Computed values

formula & symmetry & case & theory & remark & result & experimental value \\
\hline
KH3Se2O6 (potassium trihydrogen selenite) & No. 60 & - & MS2 & - & average volume per atom 13.8 A^3/atom & - \\
α-AgGaO2 & R-3m & on the r2SCAN structure & RPA & - & compression modulus 152 GPa & bulk modulus 172 GPa (delafossite, powder, high-pressure X-ray diffraction) \\
pyrite-type nickel disulphide & No. 205 & with r2SCAN cell and atomic positions & B3LYP & - & theoretical lowest direct bandgap 2.44 eV & - \\
beta-tripotassium hexafluoroaluminate & - & - & vdW-DF2 & - & length of lattice vector a 13.489 Å; c-axis lattice parameter 8.735 Å & - \\
scheelite-type europium(II) tungstate & - & - & BLYP & - & length of lattice vector a 5.495 Å; c-axis lattice parameter 12.097 Å & a = 5.411, c = 11.936 Å (scheelite type) \\
thortveitite-type dimanganese diphosphate & - & structure optimized with r2SCAN+U & HSE06 & on the structure from r²SCAN+U, of the electrons alone, at long wavelengths & optical refractive index 1.70; birefringence magnitude 0.0263 & refractive index 1.695 (at 589 nm) \\
Cl1 Mo1 Na3 O4 & No. 129 & - & PBE+U & - & average volume per atom 17.3 A^3/atom & volume 16.66 Å³/atom (296 K, diffraction) \\
CoPS3 (cobalt thiophosphate) & No. 12 & - & r2SCAN & - & theoretical lowest direct bandgap 0.94 eV & - \\
TiOCl (titanium(III) oxide chloride) & No. 59 & - & PBE+D3 & - & total magnetic moment per atom 0.00 μB/atom & - \\
α-quartz GeO2 & P3121 & - & LDA & - & heat of formation -1.88 eV atom⁻¹ & formation enthalpy -551 kJ/mol (hexagonal, 298 K) \\
Na1 O6 Sc1 Se2 & No. 62 & - & optB86b-vdW & - & heat of formation -1.84 eV atom⁻¹ & - \\
rocksalt europium monoselenide & - & - & PBEsol & - & rigidity modulus μ of the isotropic aggregate 36.1 GPa; E_iso 87.5 GPa; ν_iso 0.213; stiffness matrix element C11 139 GPa; stiffness matrix element C12 6.9 GPa; stiffness matrix element C13 6.9 GPa & C11 116 GPa (cubic, 77 K), C12 12 GPa (cubic, 77 K) \\
Cs2CuCl4 (caesium tetrachlorocuprate) & No. 62 & - & vdW-DF2 & - & heat of formation -1.67 eV atom⁻¹ & - \\
orthorhombic europium manganite & - & - & rev-vdW-DF2 & - & average volume per atom 11.1 A^3/atom & volume 11.67 Å³/atom (diffraction) \\
stibnite Sb2S3 & Pnma & - & PET-OMat (a learned potential that was trained on PBE), at its own relaxed structure and not DFT's & - & average volume per atom 26.3 A^3/atom & volume 24.33 Å³/atom (225 K, diffraction) \\
Co2FeGa & Fm-3m & - & BLYP & - & length of lattice vector a 5.806 Å & a = 5.737 Å (L2_1) \\
CeCu2Si2 & I4/mmm & - & vdW-DF2 & - & spin moment at the Ce site 0.83 Bohr magnetons & ordered moment 0.1 μB (for Ce, spin-density wave, stoichiometric, approximate, neutron scattering) \\
Ba2 Nb1 O6 Tb1 & No. 87 & - & r²SCANh & - & length of lattice vector a 5.963 Å; c-axis lattice parameter 8.499 Å & a = 5.984, c = 8.482 Å (diffraction) \\
L21 Ni2TiSn & - & - & PBE+D3 & - & average volume per atom 13.8 A^3/atom & volume 14.11 Å³/atom (diffraction) \\
Ni3 Sn4 & No. 12 & - & vdW-DF3-opt2 & - & average volume per atom 17.9 A^3/atom & volume 17.86 Å³/atom (diffraction) \\
cementite (triiron carbide) & - & - & PBE0 & - & heat of formation 0.24 eV atom⁻¹ & formation enthalpy 25.1 kJ/mol (298 K) \\
Al2 Fe3 Si4 & No. 63 & - & PBE & - & spin moment at the Fe site 0.00 Bohr magnetons & - \\
BaFe12O19 & P63/mmc & - & r²SCANh & - & length of lattice vector a 5.876 Å; c-axis lattice parameter 23.096 Å & a = 5.888, c = 23.189 Å (M-type) \\
B20 iron monosilicide & - & - & MS2 & - & heat of formation -0.39 eV atom⁻¹ & formation enthalpy -0.409 eV/atom (298 K) \\